Q: What does r2SCAN meta-GGA give for ScLa3O6 (space group Cm)?
A: The mean distance between the scandium site and the 7 closest atoms is 2.517 Å.

Q: What does DFT (PBE) give for Zn2SSe (space group P63mc) (remark: doubtful: it includes the strain energy of another functional's geometry)?
A: The E − E(P3m1 order, 38% unlike pairs) is 0.135 meV per atom.

Q: What does DFT (PBEsol) give for Pt4GeSi3 (space group Pm) (+1% uniaxial strain along [010])?
A: The volume is 15.3 Å³/atom.

Task: estimate the DFT (PBE) result for VNa3As2Cl2 (space group Fmm2) (at a pressure of 1 GPa).
Answer: volume 24.1 Å³/atom

Q: What does DFT (PBE) give for WMoO6 (space group P4mm) (remark: doubtful: the gap is so narrow that the bands may be crossed or inverted)?
A: The calculated minimum direct band gap is 0.090 eV.

Task: estimate the DFT (PBEsol) result for NbTaC2 (space group P4/mmm) (at a pressure of 2.5 GPa).
Answer: volume 10.9 Å³/atom

Q: What does SevenNet-0 (machine-learned potential) give for Hf2ScKO6 (space group Amm2) (remark: without LO-TO splitting)?
A: The ω_max(Γ) is 787 cm-1.

When unstrained GaN (P63mc) is measured, the highest zone-centre phonon is 692 cm⁻¹ (300 K, inelastic x-ray scattering).
Task: estimate the r2SCAN+D3(BJ)-ATM result for wurtzite gallium mononitride (space group P63mc) (-0.75% (0001) biaxial strain) (remark: without LO-TO splitting).
Answer: ω_max(Γ) 709 cm-1

Task: estimate the r2SCAN meta-GGA result for an ultrathin sheet of BSb (boron antimonide) (under an in-plane biaxial strain of -1%).
Answer: calculated minimum direct band gap 0.407 eV

Q: What does GFN1-xTB (tight binding) give for Ga3In3P5As (space group P3m1)?
A: The G_VRH is 25.74 GPa, the E_VRH is 68.49 GPa, the stiffness matrix element C11 is 103.0 GPa, the stiffness matrix element C12 is 49.34 GPa, the stiffness matrix element C13 is 42.88 GPa and the stiffness matrix element C33 is 131.4 GPa.

In the lab, unstrained MnBr2 (trigonal, P-3m1) shows an ordered moment of 5 μB (for Mn, 1.35 K).
Task: estimate the LDA (VWN) result for MnBr2 (manganous bromide) (space group C2/m) (strained +4.5% in shear between [010] and [001]).
Answer: maximum local spin moment 4.370 μ_B

Task: estimate the HSE06@PBE result for Al4PAs3 (space group P-43m) (-1% [001] uniaxial strain).
Answer: calculated band gap 1.93 eV